Computed values

Calculations on ordered Cd0.6Mg0.4Se0.8Te0.2 (R3m) with PET-OMAD-S+D3(BJ) (machine-learned potential) yield a V/N of 28 Å3/atom.
Calculations on MoNi2Si4Zr (P4mm) with PBEsol yield a V/N of 14 Å3/atom.
With PBEsol, we obtain for CFe2ScV (P4/mmm) (remark: doubtful) a V/N of 12 Å3/atom.
When unstrained C14H16Cl2N2O6 (P-1) is measured, the volume is 9.91 Å³/atom (180 K, diffraction). Calculations on C14H16Cl2N2O6 (P-1) ((100) plane strained biaxially by +1.2%) with PET-MAD-S 1.6+D3(BJ) (machine-learned potential) yield a V/N of 10 Å3/atom.
Calculations on CaLaSe2 (P4/mmm) (+0.75% biaxial strain in the (001) plane) with r2SCAN+SOC yield a V/N of 28 Å3/atom.
Calculations on COScY (P63mc) with PBEsol yield a V/N of 15 Å3/atom.
As measured, unstrained AuV3 (Pm-3m) has a volume of 15.57 Å³/atom (diffraction). Calculations on A15 AuV3 (Pm-3n) (under uniaxial strain of +1% in the [110] direction) with r2SCAN yield a V/N of 14 Å3/atom.
With r2SCAN, we obtain for PRhTh (F-43m) a V/N of 22 Å3/atom.